## FeO (P42/mmc, no. 131)
PBE results
remark: not the ground state
volume: 10.2 Å3/atom
measured: FeO (R-3m): volume = 10.04 Å³/atom (12 K, diffraction)

## HfZrS4 (C2/m), +0.5% biaxial strain in the (100) plane
PBE+D3(BJ) results
volume: 21.8 Å3/atom

## Be12V (I4/mmm)
WC results
mean density of states in a window of roughly ±0.4 eV centred on E_F: 0.229 states/eV per atom
spin polarization P close to the Fermi level: -1.10 %
largest single-site spin moment (m_max): 0.365 Bohr magnetons

## β-Ge3N4 (P63/m, no. 176)
r2SCAN results
volume: 12.3 Å3/atom

## CoNiGeSi (Pmm2), +1.2% biaxial strain in the (010) plane
PBEsol results
mean density of states in a window of roughly ±0.2 eV centred on E_F: 0.559 states/eV per atom
average Fermi velocity: 2.983 10⁵ m/s
strain energy per atom: 2.200 meV per atom
half-trace of the in-plane stress tensor (compression negative): 2.020 GPa

## Cu3Au-type TaIr3, under biaxial strain of +2.25% in the (001) plane, other dimensions fixed
r2SCAN results
remark: without LO-TO splitting
highest optical phonon frequency at Γ: 161 cm⁻¹

## Ga4Al2PAs5 (Cm, no. 8), under biaxial strain of +3% in the (100) plane, other dimensions fixed
r2SCAN results
electron band mass: 0.08 mₑ

## Sc3InAl3N7 (I4mm)
PBEsol results
VRH shear modulus G: 152.5 GPa
aggregate Young's modulus Y (VRH): 368.9 GPa
c11: 429.8 GPa
c12: 62.46 GPa
c13: 136.6 GPa

## YScGa4Al2N8 (I-4m2)
PBE results
ΔH_f: -0.84 eV atom⁻¹

## InGaAs2 (Cm, no. 8)
PBEsol results
unit-cell edge length a: 15.41 Å
unit-cell edge length b: 4.139 Å
c lattice constant: 9.929 Å
density: 5.466 g/cm³
mean nearest-neighbor separation: 2.512 Å
β (conventional cell): 105.8 deg

## SnSiO4 (C2, no. 5), at 4 GPa
LDA results
volume: 14.5 Å3/atom

## ZrSnO4 (Cmmm, no. 65), under biaxial strain of -3% in the (010) plane, other dimensions fixed
rigid-ion Morse (force field) results
softest optical mode frequency at q = 0 (negative if unstable): 91.28 cm⁻¹